DFT results

According to an estimate of Eu²⁺'s light (r²SCAN+U ΔSCF and a learned potential's force constants), SrHf(BO₃)₂ (R3̄) has an estimated Eu²⁺ Stokes shift of 0.15 eV and a predicted full width at half maximum of Eu²⁺ emission at 300 K of 166 meV.